DFT results

At the LDA level, Ge₂SbGaTe₅ (#156) shows a mean atomic volume of 26 Å³/atom.

At the r²SCAN level, BaCaTi2O6 (P4/mmm) shows a calculated E_g of 2.3 eV.

According to PBEsol, Co₃NiV₈ (#221) (remark: doubtful) has a magnetic moment per atom of 0.1 μB per atom.

According to AM05, antifluorite lithium sulphide (+1% isotropic strain within the (001) plane) has a lowest q = 0 optical phonon frequency ν_opt (minus sign if imaginary) of 313.5 cm⁻¹, an orientationally averaged electronic relative permittivity ε_r,∞ of 3.859, a long-wavelength index of refraction (isotropic average) of 1.964 and a birefringence n_∥ − n_⊥ relative to the optic axis of -0.003.

According to PBE, ScInO₃ (#221) has a mean atomic volume of 13 Å³/atom.

At the PBEsol level, AuMn (#221) (remark: not the ground state) shows a mean atomic volume of 16 Å³/atom.

At the PBEsol level, a sheet of CuO (on the lattice of SnO) shows a lowest q = 0 optical phonon frequency ν_opt (minus sign if imaginary) of 118.2 cm⁻¹.

At the PBE+D3(BJ) level, ordered Ga₂Se₁.₅Te₁.₅ (#10) (using the Al₄Se₃Te₃ cell parameters) shows a mean nearest-neighbour (NN) spacing of 2.594 Å and an average of the 6 shortest interatomic distances from the Ga site of 2.729 Å.

At the PBE0 level, ordered Cd₀.₈Hg₀.₂S (#119) shows a calculated minimum direct band gap of 2.183 eV.

According to AM05, Cd₂ZnS₃ (#119) (+3% isotropic strain within the (001) plane) has a strain energy E_s of 7.652 meV per atom and a ⟨σ_∥⟩ (tension positive) of 1.688 GPa.

According to PET-MAD-S 1.6 (machine-learned potential), TaVSe₅ (#107) (1.5 GPa) has a mean atomic volume of 36 Å³/atom.

According to PET-MAD-S 1.6+D3(BJ) (machine-learned potential), titania (#152) (ε_[112̄0] = +0.5%, uniaxial) has a mean atomic volume of 20 Å³/atom. Experimentally, unstrained TiO2 (P42/mnm) has a volume of 10.41 Å³/atom (diffraction).